First-principles data

| Crystal | Space group | Method | Result | experiment |
|---|---|---|---|---|
| TaTc | Pm-3m | r2SCAN | volume 15.9 Å³ per atom | volume 15.96 Å³/atom (diffraction) |
| Mn5Co3 | P4/mmm | r2SCAN | formation energy -0.19 eV per atom | - |
| Li3MgAl2 | P2_1/m, monoclinic | r²SCAN+rVV10 | volume 17.4 Å³ per atom | - |
| Zr4AgIn3 | I4/mmm, tetragonal | r2SCAN | shear modulus 40 GPa; Young's modulus 105 GPa | - |